DFT results

MgCdSi2P4 (I-4); GGA-PBEsol; calculated band gap E_g: 1.33 eV
Ge2SbBiSe5, 2D form; r2SCAN+rVV10; calculated band gap E_g: 0.77 eV
HfSTe, sheet, two layers, turned 180°, S over Hf; PBE+D3(BJ); calculated band gap E_g: 0.00 eV
ZrSnSi4C2Ge4 (Pmm2), 2 + 2 superlattice; GGA-PBEsol; calculated band gap E_g: 0.00 eV
Si3Ge3Sn2 (Pc), 2 + 2 superlattice; GGA-PBEsol; calculated band gap E_g: 0.00 eV
InScSTe2, sheet, two layers, parallel, S over Te; HSEsol; calculated band gap E_g: 0.26 eV
NaLiTaNbO6 (R3), 1 + 1 superlattice; HSE06@PBE; calculated band gap E_g: 5.25 eV
WSSe, 2D form, two layers, turned 180°, S over Se; HSE06 hybrid DFT; calculated band gap E_g: 1.70 eV
InGaSe2, sheet, two layers, parallel, Se over Se; HSE06 hybrid DFT; calculated band gap E_g: 2.00 eV
Ga3SbPAs (Pmm2), 1 + 1 superlattice; HSE06@PBE; calculated band gap E_g: 0.93 eV
SnBiSbTe4, sheet, two layers, parallel, Te over a deeper Te; HSE06@PBE; calculated band gap E_g: 0.67 eV
bulk Janus 3R-MoSSe; B3PW91; calculated band gap E_g: 1.62 eV; vs experimental value: MoSSe (P3m1): band gap 1.96 eV (film, 1 layer, 13 K, scanning tunnelling spectroscopy)
Li3PS4 (lithium thiophosphate) (I-42m); HSE06@PBE; calculated band gap E_g: 3.97 eV
Bi2SSe2, sheet, two layers, parallel, Se over Bi; r2SCAN+rVV10; calculated band gap E_g: 0.87 eV
Al3Ga3P2As2Sb2 (Pm), 1 + 1 superlattice; GGA-PBE; calculated band gap E_g: 0.66 eV
WS2 (tungsten disulfide), 2D form, two layers, turned 180°, S over W; LDA (VWN); calculated band gap E_g: 1.29 eV
HfSe2 (hafnium diselenide), 2D form, two layers, parallel, Se over a deeper Se; HSE06+D3(BJ)-ATM; calculated band gap E_g: 1.08 eV
K2SeBr3Cl3 (R-3m), 2 + 2 superlattice; HSE06@PBE; calculated band gap E_g: 2.79 eV
Li2Mg2BiAs (P4mm), 1 + 1 superlattice; HSE06 hybrid DFT; calculated band gap E_g: 0.00 eV
AgAlSeS (I212121), 1 + 1 superlattice; RPBE; calculated band gap E_g: 1.68 eV
Si3H, 2D form, two layers, turned 180°, H over H; rev-vdW-DF2; calculated band gap E_g: 0.90 eV
CdCl2 (cadmium chloride), 2D form, two layers, parallel, Cl over a deeper Cl; HSE03; calculated band gap E_g: 4.92 eV
Li2AgBi (F-43m); GGA-PBEsol; calculated band gap E_g: 0.00 eV
MgCdTe2 (P-4m2); HSE06@PBE; calculated band gap E_g: 2.26 eV